{"compound": "C15H13ClNO2PSe", "space_group": "P-1, #2", "method": "HSE06", "computed energy band gap [eV]": 3.8}
{"compound": "Ba2TiS4", "space_group": "I4/mmm, #139", "method": "r²SCAN+rVV10", "computed energy band gap [eV]": 0.1}
{"compound": "Ba3As2S8", "space_group": "P2_1/c, #14", "method": "HSE06", "computed energy band gap [eV]": 2.6}
{"compound": "Sc3Rh2Si4", "space_group": "C2/m, #12", "method": "r2SCAN", "computed energy band gap [eV]": 0.0}
{"compound": "NbHTe2", "space_group": "R3m, #160", "method": "HSE06", "computed energy band gap [eV]": 1.5}
{"compound": "La3Pd3Cu2", "space_group": "Cmcm", "method": "r2SCAN", "computed energy band gap [eV]": 0.0}
{"compound": "BaTc2O8", "space_group": "C2/m, #12", "method": "r2SCAN", "computed energy band gap [eV]": 3.5}
{"compound": "tetragonal sodium tetrahydroborate", "space_group": "P4_2/nmc, #137", "method": "HSE06", "computed energy band gap [eV]": 7.6}
{"compound": "Zn2GeTe4", "space_group": "I-42m", "method": "HSE06", "computed energy band gap [eV]": 1.1}
{"compound": "manganese orthogermanate (Mn2GeO4)", "space_group": "Imma, #74", "method": "HSE06", "computed energy band gap [eV]": 1.9}
{"compound": "matlockite-type barium fluoride bromide", "space_group": "P4/nmm, #129", "method": "HSE06", "computed energy band gap [eV]": 6.1, "experiment": "band gap = 8.3 eV (excitation spectrum threshold)"}
{"compound": "KNa2ZnF6", "space_group": "P2_1/c, #14", "method": "HSE06", "computed energy band gap [eV]": 1.2}
{"compound": "CsTaSiS5", "space_group": "P-1", "method": "r²SCAN+rVV10", "computed energy band gap [eV]": 1.2}
{"compound": "Rb2TlMnCl6", "space_group": "P-1", "method": "HSE06", "computed energy band gap [eV]": 0.0}
{"compound": "C6H6F4N2O3", "space_group": "P21", "method": "HSE06", "computed energy band gap [eV]": 4.4}
{"compound": "bismuthyl nitrate (BiO(NO3))", "space_group": "Aem2, #39", "method": "HSE06", "computed energy band gap [eV]": 4.3}
{"compound": "CaAuSi", "space_group": "Pnma, #62", "method": "r2SCAN", "computed energy band gap [eV]": 0.0}
{"compound": "Ba3YRu2O9", "space_group": "P63/mmc", "method": "HSE06", "computed energy band gap [eV]": 1.6}
{"compound": "AcZn2VN4", "space_group": "I-42m, #121", "method": "HSE06", "computed energy band gap [eV]": 2.4}
{"compound": "Ba2Sb3", "space_group": "P2_1/c, #14", "method": "r²SCAN+rVV10", "computed energy band gap [eV]": 0.5}
{"compound": "Ba2ScTaS6", "space_group": "P2_1/c, #14", "method": "HSE06", "computed energy band gap [eV]": 1.6}
{"compound": "Eu2NH", "space_group": "R-3m, #166", "method": "HSE06", "computed energy band gap [eV]": 0.5}
{"compound": "TiTaN", "space_group": "Pnma, #62", "method": "HSE06", "computed energy band gap [eV]": 0.0}
{"compound": "Y4NiCu3", "space_group": "Pm", "method": "r2SCAN", "computed energy band gap [eV]": 0.0}